Computed values

gold zinc germanide Au₂ZnGe (Fm3̄m)
functional: DFT (PBEsol)
formation energy: 0.02 eV/atom

strontium peroxide (C2/c)
functional: DFT (PBEsol)
formation energy: -2.00 eV/atom
experimental value: SrO2 (I4/mmm): formation enthalpy -633.6 kJ/mol (298 K, Kubaschewski thermochemical tables)

GaIn₃P₂Sb₂ (R3m)
functional: hybrid DFT (HSE06)
formation energy: -0.25 eV/atom

Ti3Cu4Si2 (P-62m)
functional: MACE-MPA-0 (machine-learned potential)
formation energy: -0.40 eV/atom

CdSSe₂TeZn₃ (Cm)
functional: DFT (PBEsol)
formation energy: -0.58 eV/atom

MoS₃SnTe (P3m1)
functional: HSE06+D3(BJ)
formation energy: -0.47 eV/atom

TaTiMo₁₀ intermetallic (P1̄)
functional: AM05
remark: doubtful: it includes the strain energy of another functional's geometry
formation energy: -0.10 eV/atom

Y4AlGaN6 (C2/m)
functional: PET-OMat-S (machine-learned potential)
formation energy: -1.23 eV/atom

lithium silver gallium sulfide LiAgGa₂S₄ (I4̄)
functional: DFT (PBEsol)
formation energy: -0.79 eV/atom

RbKCaO2 (I4mm)
functional: DFT (r2SCAN)
formation energy: -1.41 eV/atom

MoPdGa intermetallic (P6̄m2)
functional: RPA@r²SCAN
formation energy: -0.13 eV/atom

MoIr₂Cu intermetallic (P4/mmm)
functional: hybrid DFT (HSE06)
formation energy: -0.09 eV/atom